DFT results

Mg₂Pd₄AuBi [R3̄m], (112̄0) surface plane, 4.5 Å film by r2SCAN+SOC → density of states within about 0.2 eV of the Fermi level 0.469 states/eV per atom
Li₂CO₃ [P6₃/mmc] by G0W0+BSE → binding energy of the lowest direct exciton 2.421 eV, refractive index at 589 nm with excitons 1.611; vs experiment: Li2CO3 (monoclinic, C2/c): refractive index = 1.43 (at 589 nm, lower of two listed values)
CsKSr₂Bi₂ [P4mm] by hybrid DFT (HSE06) → lattice constant a 5.758 Å, lattice constant c 8.807 Å, density 4.351 g/cm³, mean distance to the nearest neighbour 3.504 Å, mean distance from Cs to its nearest neighbour 3.784 Å
Ba₂P₇I [P2₁/m], neutral V(Ba) defect (next to 1 I and 10 P), 40-atom cell by DFT (LDA) (remark: doubtful: the moment doesn't fit the electron count, so bands are partly filled on this k-mesh) → calculated widest gap near the Fermi level 1.424 eV, calculated gap between filled and empty levels 0.000 eV
Sc₃RhIn₃Sn₂ [P31m] by DFT (r2SCAN) → density of states within about 0.4 eV of the Fermi level 0.437 states/eV per atom
CdGaAsS [R3m], (112̄0) surface plane, 12.1 Å film by MS-B86bl → ionization energy 5.34 eV
BaZrO₃ [R3̄c], Sb(Zr) defect, 1 in 6 by DSH → calculated widest gap near the Fermi level 3.420 eV, calculated gap between filled and empty levels 2.084 eV, net spin moment of the cell 1 μB, largest spin moment on one atom 0.231 μB; vs experiment: undoped BaZrO3 (cubic perovskite, Pm-3m): band gap = 4.8 eV (powder, UV-visible spectroscopy)
Na₃Cu₃P₂Se₈ [P1] by DFT (r2SCAN) → volume 23.8 Å³/atom
Y2Ge2Bi [P4/mbm], neutral Y-on-Bi antisite, 30-atom cell, from the pure elements by DFT (LDA) (remark: doubtful: it includes the strain energy of another functional's geometry) → defect formation energy -1.13 eV
Ti₄BiN₂S [P6̄m2] by DFT-PBEsol → lowest optical phonon at the zone centre (negative if imaginary) 73.69 cm⁻¹
Rb₂LiTiCl₆ [P3̄m1] by HSE12s → volume 26.8 Å³/atom
Cu3AsSe4 [I-42m], Nb substituting for Cu (site 2 of 2), 1 in 15 by HISS (remark: doubtful: the run may have ended in a false, metastable or unconverged electronic or spin state) → density of states within about 0.4 eV of the Fermi level 0.184 states/eV per atom
ZrAsS [Immm] by r2SCAN+SOC → density of states within about 0.2 eV of the Fermi level 0.178 states/eV per atom
K₂NiF₆ [Fm3̄m], (110) surface plane, 11.4 Å film by DFT-PBEsol → electron affinity 6.43 eV
K₂TlBr₃ [Immm], (010) surface plane, 13.1 Å film by hybrid DFT (HSE06) → electron affinity 1.38 eV
BaBi₃ [Pm3̄m] by DFT-PBEsol → energy of formation -0.53 eV/atom
Ag₃PtCu₂Al₁₀ [Amm2] by DFT (r2SCAN) → calculated band gap 0.00 eV
ScNbO₄ [C2/c] by hybrid DFT (HSE06) → calculated smallest direct gap 5.133 eV; vs experiment: ScNbO4 (monoclinic wolframite-type, P2/c): band gap = 4.8 eV (powder, UV-vis diffuse reflectance)
Ni₂SnTe₂ [P6₃/mmc], isolated sheet, 3 layers by DFT (LDA) → work function 5.07 eV
CuO [P4₂/mmc], Br(O) defect, 1 in 16 by optB86b-vdW (remark: doubtful: it includes the strain energy of another functional's geometry) → substitution energy 2.54 eV
V₃Mo₃Sn₂ [R32], neutral Va(Mo) defect, 32-atom cell, from the pure elements by PET-OMat-S (machine-learned potential) → defect formation energy 2.07 eV
Nb₃WMo₈ [Immm], (001) surface plane, 14.2 Å film by DFT-PBEsol → surface energy 3.75 J/m2
Sc₄PdCu₂Ga [R3̄m], neutral Ga(Sc) defect (8-fold site), 32-atom cell, from the pure elements by r2SCAN+D3(BJ) → defect formation energy 0.83 eV
Hf₃Cu [P4/mmm], (110) surface plane, 11.0 Å film by MS-PBEl → density of states within about 0.2 eV of the Fermi level 1.199 states/eV per atom
ZrSn2S6 [P-31m], sheet, 1 layer by rVV10 → hole mass (harmonic mean over directions) 0.424 m_e
CoNiZn2 [Fm-3m], (110) surface, 6.0 Å film by DFT-PBEsol → mean distance to the nearest neighbour 2.420 Å, distance between the film's outermost nuclei 4.203 Å, shortest distance between two atoms 2.382 Å
MgNbCo₂ [P4/mmm], (110) surface plane, 8.6 Å film by DFT-PBEsol → density of states within about 0.2 eV of the Fermi level 0.604 states/eV per atom, largest spin moment on one atom 0.000 μB
MnNi₅P [P4/mmm], neutral Ni(P) defect, 28-atom cell by PBEsol+DMFT → largest lasting moment of a d shell in the paramagnet 3.511 μB, largest instantaneous moment of a d shell 3.682 μB
beta-Ti₃Au, Pb(Ti) defect, 1 in 24 by DFT (r2SCAN) → substitution energy 1.30 eV
Ca₄BiTe₂Br [I4/mmm], (100) surface plane, 12.5 Å film by rev-vdW-DF2 → calculated smallest direct gap 1.455 eV
Hf₂Mo₂C₃Si [P3m1], Fe(Mo) defect (site 3 of 4), 8.33% Fe by hybrid DFT (HSE06) → density of states within about 0.4 eV of the Fermi level 0.278 states/eV per atom
parkerite-type Rh₃Bi₂Se₂ by r2SCAN+SOC (remark: doubtful: it includes the strain energy of another functional's geometry) → energy of formation -0.32 eV/atom